Simulation summary

formula; space group; system; functional; remark; calculated bandgap [eV]; observed
BiSBr; -; nanosheet, biaxial in-plane strain ε = -1.5%; PBEsol; -; 1.72; -
LiNbO3; C2/m; -0.5% uniaxial strain along [010]; PBE0@PBE; -; 6.34; unstrained LiNbO3 (R3c): optical gap = 3.7 eV (298 K)
IrPtGe2; #31; at a pressure of 12 GPa; rev-vdW-DF2; -; 0.00; -
hexagonal Sb2Te; P-3m1; +0.5% biaxial strain in the (0001) plane; revPBE; -; 0.00; -
LuYAl2O6; #44; in the LaYAl2O6 lattice; HSE06; -; 5.99; -
PtInAl; #216; -; r2SCAN; -; 0.00; -
YIn3N4; #65; +1.5% (100) biaxial strain; LDA; -; 0.00; -
NbMo3S8; #44; -; r2SCAN+D3(BJ); -; 0.00; -
GaBNAs; P-6m2; at 1 GPa; HSE06@PBE; -; 1.06; -
ZrWC2; #25; -; WC; -; 0.00; -
ordered PbS0.5Se0.5; #166; at a pressure of 4.5 GPa; PBE; -; 0.22; PbS0.5Se0.5 (alloy, Fm-3m) at ambient pressure: band gap = 0.33 eV (300 K)
AsF5; #87; -; LDA; -; 4.14; -
GeAs2S2Te2; R3m; -; rev-vdW-DF2; doubtful: the gap is so narrow that the bands may be crossed or inverted; 0.02; -
Ta2O5; #139; at a pressure of 4 GPa; HSE06@PBE; -; 3.54; Ta2O5 (phase not stated) at ambient pressure: band gap = 3.9 eV
InAl2N3; #156; -3% (0001) biaxial strain; GW (G0W0 from PBE); -; 1.90; -
Li2CdSiSe4; #82; -; GLLB-SC; -; 4.25; -